Simulation summary

Within GGA-PBEsol, HfPtSi [P63mc] is found to have a lowest q = 0 optical phonon frequency ν_opt (minus sign if imaginary) of 86.56 cm⁻¹, a phonon contribution to the basal-plane electrical resistivity at 300 K of 44.94 μΩ-cm, a phonon resistivity ρph parallel to c at T = 300 K of 100.2 μΩ-cm, a λe-ph of 0.386 and an electron mean free path at 300 K of 13.58 nm.

Within r²SCAN, CaIn2TiO6 [R3] (at 9 GPa) is found to have an a-axis length of 5.381 Å, a unit cell dimension c of 14.16 Å, a mass per unit volume of 5.802 g/cm^3, a mean nearest-neighbour (NN) spacing of 2.012 Å, a shortest O–neighbor distance in the first coordination shell of 1.918 Å and a largest O–ligand distance in the first coordination shell of 2.199 Å.

Within r²SCAN+D3(BJ), AuInSn [F-43m] (remark: doubtful: it includes the strain energy of another functional's geometry) is found to have a ΔHf of -0.2 eV atom⁻¹.

Within GGA-PBEsol, BaCaCuAl [R3m] (cell parameters taken from BaCaCuGa) is found to have a computed band gap of 0.0 eV.

Within HSEsol+SOC, Ta5W [P2/m] is found to have a computed band gap of 0.0 eV.

Within r²SCAN+rVV10, Pb3CdSSe3 [Imm2] ((001) in-plane biaxial strain of +1%) is found to have an atomic volume of 27 Å3/atom.

Cd2Pb2SSe3 [P3m1] was studied in r²SCAN (remark: doubtful), where its electron effective mass equals 0.60 mₑ.

Within GGA-PBEsol, Ca6SnSe2S6 [Fm-3m] is found to have a second-order elastic constant C44 of 26.11 GPa, a Poisson's ratio (Voigt–Reuss–Hill average) of 0.235, a speed of sound (longitudinal, polycrystalline) of 5.406 km s⁻¹, a vt (polycrystal) of 3.182 km s⁻¹ and a Debye temperature from elastic constants of 361.4 K.

Within LAK, Pb2SnSTe2 [P3m1] (at 6 GPa) is found to have an atomic volume of 30 Å3/atom.

Within GGA-PBEsol, Nb2AlN [R-3m] is found to have a second-order elastic constant C13 of 164.9 GPa, a second-order elastic constant C33 of 326.0 GPa, a second-order elastic constant C44 of 14.24 GPa, an isotropically averaged Drude plasma energy of 3.413 eV, a free-carrier plasma energy in the ab plane of 3.899 eV and an intraband plasma energy for polarisation parallel to the c axis of 2.131 eV.

BaVNiP2 [I-4m2] was studied in GGA-PBEsol, where its ΔHf equals -0.9 eV atom⁻¹.

Within PET-OMat-S (machine-learned potential), W3Rh5 [Amm2] (at 3 GPa) is found to have a lowest q = 0 optical phonon frequency ν_opt (minus sign if imaginary) of 97.16 cm⁻¹.

RaCaSeTe [R3m] was studied in r²SCAN, where its a-axis length equals 4.654 Å, its unit cell dimension c equals 23.09 Å, its mass per unit volume equals 5.438 g/cm^3, its mean nearest-neighbour (NN) spacing equals 3.206 Å and its mean bond length at the Ca site for 6-fold coordination equals 3.167 Å.

La2O2BrI [P4mm] was studied in HSE06, where its maximum phonon frequency at Γ (simulation cell) equals 532.8 cm⁻¹.

Within PET-OMAD-S (machine-learned potential), PbSi9 [Imm2] is found to have a VRH shear modulus G of 40.91 GPa, a VRH-averaged elastic modulus E of 104.5 GPa, a Poisson's ratio (Voigt–Reuss–Hill average) of 0.277, a speed of sound (longitudinal, polycrystalline) of 6.110 km s⁻¹, a vt (polycrystal) of 3.395 km s⁻¹ and a Debye temperature from elastic constants of 404.7 K.

YHfPdCu [F-43m] was studied in GGA-PBEsol, where its atomic volume equals 19 Å3/atom.

PdSnSb [F-43m] (on the lattice of NiSnSb) was studied in HSE06, where its computed band gap equals 0.0 eV.

Within r²SCAN, YScAl2N4 [C2/m] (+2.4% biaxial strain in the (010) plane) is found to have an atomic volume of 11 Å3/atom.

Within r²SCAN, BaCuGa [P-6m2] is found to have an in-plane ρλ product of 15.68 10⁻¹⁶ Ω m² and a ρλ figure of merit for c-axis transport of 10.38 10⁻¹⁶ Ω m².

Within LAK, CsLiCdTeSe [C2221] (remark: doubtful: the cell isn't fully relaxed) is found to have a mixing energy relative to CsLiCdTe2 and CsLiCdSe2 in the I-4m2 structure of 9.781 meV atom⁻¹.

Within GGA-PBEsol, ZnAlBO4 [I-4] (at 8 GPa) is found to have a lowest q = 0 optical phonon frequency ν_opt (minus sign if imaginary) of 191.9 cm⁻¹, a mean electronic dielectric constant ε∞ of 3.180, a static refractive index n(0) averaged over directions of 1.783 and an optical birefringence (extraordinary minus ordinary) of -0.003.

Cd2ZnSeTe2 [I-4m2] was studied in GGA-PBEsol, where its bulk modulus equals 47 GPa.

Within MACE-MPA-0 (machine-learned potential), Co4HfNbSi4 [Cmmm] (+2.4% [100] uniaxial strain) is found to have a total energy per atom referenced to zero strain of 5.771 meV atom⁻¹ and a stress along the uniaxial loading direction (positive for tension) of 5.613 GPa.

Within HSE06, MgBeZnTe3 [P3m1] is found to have an electron effective mass of 0.16 mₑ.

ordered Ba0.5Ca0.5Te [R-3m] was studied in PBEsol+D3, where its atomic volume equals 36 Å3/atom.

Ce2TeH4 [R-3m] was studied in AM05, where its ΔHf equals -0.7 eV atom⁻¹.

CaB2HfO6 [R-3c] (-2.4% biaxial strain in the (0001) plane) was studied in GGA-PBEsol, where its total energy per atom referenced to zero strain equals 10.31 meV atom⁻¹ and its average of the two in-plane principal stresses (tension taken as positive) equals -6.179 GPa.

Within GGA-PBEsol, RuRh3 [Pmmm] is found to have a Debye temperature from elastic constants of 540.7 K. In the lab, Rh0.75Ru0.25 (alloy, Fm-3m) shows a Debye temperature of 396.9 K (calorimetric, from 1.4 to 4.2 K data, low-temperature specific heat).

Sc3NiGa3Ge2 [P-62m] was studied in GGA-PBEsol, where its ρ(300 K) equals 37 μΩ-cm.

Within PET-OMat-S (machine-learned potential), CaIr2SiGe [I4mm] is found to have a ΔHf of -0.8 eV atom⁻¹.

IrSb [P6_3/mmc] was studied in r²SCAN, where its mass per unit volume equals 13.32 g/cm^3, its mean nearest-neighbour (NN) spacing equals 2.711 Å, its a-axis length equals 4.030 Å, its unit cell dimension c equals 5.566 Å and its average distance from the Sb site to its 6 nearest neighbors equals 2.711 Å. Experiment gives it a = 3.978, c = 5.521 Å (NiAs type, 298 K).

tetragonal γ-lithium aluminum oxide was studied in GGA-PBEsol, where its lowest q = 0 optical phonon frequency ν_opt (minus sign if imaginary) equals 119.7 cm⁻¹, its average lattice thermal conductivity at 300 K equals 16.68 W/mK, its phonon thermal conductivity perpendicular to the c-axis at 300 K equals 15.31 W/mK, its phonon thermal conductivity along the c-axis at 300 K equals 19.43 W/mK and its κl,avg (300 K, no isotope scattering) equals 16.80 W/mK. Measurements on it find a thermal conductivity of 13.5 W/(m K) (300 K, experimental value quoted from Ortiz et al.).